Task: estimate the r²SCAN+rVV10 result for monoclinic RbCuCl4 (C2/c, no. 15).
Answer: reaction energy for Cl2 evolution 0.35 eV per molecule and mass of Cl2 liberated in step 1 per unit mass of starting material 12.2 %

Q: What does r²SCAN+rVV10 give for Rb2AuInI6 (P1)?
A: The heat of formation is -0.93 eV atom⁻¹.

Q: What does r²SCAN+rVV10 give for monoclinic Sb2TeSe2 (Pm, no. 6)?
A: The V/N is 30.2 Å³/atom.
In experiments on Sb2TeSe2 (R3m), the volume is 28.79 Å³/atom (diffraction).

Q: What does r²SCANh give for T2-MgAl2C2 (P-3m1, no. 164)?
A: The theoretical Eg^dir is 3.97 eV, the ρ_calc is 3.00 g/cm3 and the decomposition energy ΔEd (compound minus competing phases) is -37 meV per atom.

Q: What does DFT-HSE06 give for ringwoodite (magnesium orthosilicate)?
A: The theoretical bandgap is 6.99 eV.
As measured, Mg2SiO4 (forsterite, Pnma) has a band gap of 8.8 eV.

Task: estimate the r²SCAN+rVV10 result for orthorhombic Mn4SnTe5 (C222_1, no. 20).
Answer: current spin polarization along the optimal direction 0.0 %, maximal altermagnetic spin-splitting energy 0.00 eV, mean altermagnetic band splitting 0.000 eV and stabilization energy of the best altermagnetic state over the best non-altermagnetic state -2.3 meV per magnetic atom

Task: estimate the r²SCAN+U result for orthorhombic V2SeBr3 (Ima2, no. 46).
Answer: theoretical bandgap 0.46 eV

Q: What does DFT-PBEsol give for monoclinic NpPt2Ge2 (P2_1/c, no. 14)?
A: The maximum local moment m_max is 3.59 μB, the magnetisation μ0M is 0.00 T, the magnitude of the spin polarization at the Fermi level is 0.0 % and the energy by which FM order is favored over the best competing order is -35 meV per magnetic atom.